Comparing methods with experiment: band gap

### Ni3Sn2S2 (R-3m)
| source | value | notes |
|---|---|---|
| lab | 0 eV | metallic, no gap |
| RPBE | 0.00 eV | calculated |
| HSE06 hybrid DFT | 0.00 eV | calculated |
| AM05 | 0.00 eV | calculated |
| GGA-PBE | 0.00 eV | calculated |

### BiSiTe3 (R-3)
| source | value | notes |
|---|---|---|
| lab | 0.25 eV | infrared absorption edge |
| rVV10 | 0.45 eV | calculated |
| PBEsol+D3(BJ) | 0.30 eV | calculated |
| r2SCAN+D4 | 1.09 eV | calculated |
| GW (G0W0@r2SCAN) | 1.43 eV | calculated |
| r2SCAN+rVV10 | 1.02 eV | calculated |
| DFT-LDA | 0.70 eV | calculated |
| HSE06 hybrid DFT | 1.24 eV | calculated |
| r2SCAN meta-GGA | 1.11 eV | calculated |

### Th7Co3 (P63mc)
| source | value | notes |
|---|---|---|
| lab | 0 eV | a metal, no gap |
| DFT-LDA | 0.00 eV | calculated |
| r2SCAN meta-GGA | 0.00 eV | calculated |
| r2SCAN+rVV10 | 0.00 eV | calculated |
| GGA-PBE | 0.00 eV | calculated |

### perovskite BaZrS3
| source | value | notes |
|---|---|---|
| lab | 1.78 eV | powder, diffuse reflectance |
| r2SCAN meta-GGA | 1.35 eV | calculated |
| G0W0 with spin-orbit coupling | 2.02 eV | calculated |
| DFT-LDA | 0.85 eV | calculated |
| DD-RSH-CAM with spin-orbit coupling | 1.94 eV | calculated |
| GW (G0W0@r2SCAN) | 2.07 eV | calculated |
| B3LYP | 2.28 eV | calculated |
| G0W0@HSE06, on the r2SCAN+rVV10 structure | 2.24 eV | calculated |
| HSE06 hybrid DFT | 1.80 eV | calculated |